Formula	Space group	System	Method	Result	expt.
zincblende gallium bismide (110) surface	-	9.0 Å film	DFT (PBEsol)	mean distance to the nearest neighbour 2.733 Å; distance between the film's outermost nuclei 7.353 Å; shortest distance between two atoms 2.723 Å	-
Hf<sub>2</sub>CN	P4/mmm	-	PET-MAD-S 1.6 (machine-learned potential)	elastic Debye temperature 510.0 K	-
orthorhombic Cu2GeSe3	Imm2	(010) surface, 5.9 Å film	r2SCAN meta-GGA	density of states within about 0.2 eV of the Fermi level 0.202 states/eV per atom	-
ordered In<sub>0.5</sub>Ga<sub>0.5</sub>P<sub>0.25</sub>As<sub>0.75</sub>	R3m	Ga<sub>In</sub><sup>0</sup> (next to 3 As and 1 P), 32-atom cell	DFT (PBE)	mean outward shift of the defect site's first shell of neighbours -0.125 Å; largest shift of a host atom 0.139 Å	-
ε-SnCu<sub>3</sub> (100) surface	Pmmn	4.2 Å film	DFT-LDA	density of states within about 0.2 eV of the Fermi level 0.498 states/eV per atom	-
In4TeSe2S	P3m1	Al substituting for In (site 1 of 4), 1 in 16	PBE0@PBE	computed widest gap near the Fermi level 1.559 eV; computed gap between filled and empty levels 1.559 eV	-
iridium(IV) oxide (001) surface	P4<sub>2</sub>/mnm	6.4 Å film	DFT-LDA	surface energy 3.2 J/m²	-
hcp Li	P63/mmc	Cd substituting for Li, 1 in 48	BLYP	substitution energy -1.0 eV	-
HfZr3N4	P-1	neutral N vacancy (next to 1 Hf and 5 Zr), 32-atom cell, from the pure elements	MACE-MPA-0 (machine-learned potential)	formation energy 3.1 eV	-
chalcopyrite zinc germanium diphosphide	I-42d	-	PBE0@PBE	computed band gap 2.5 eV	band gap = 2.2 eV (chalcopyrite, 0 K, direct)
β-Zr	Im-3m	-	DFT (PBE)	volume 23 Å³ per atom	volume = 23.72 Å³/atom (diffraction)
Na2Ti2Sb2O	I4/mmm	neutral Sb interstitial, 35-atom cell	DFT (PBEsol)	density of states within about 0.4 eV of the Fermi level 0.461 states/eV per atom	-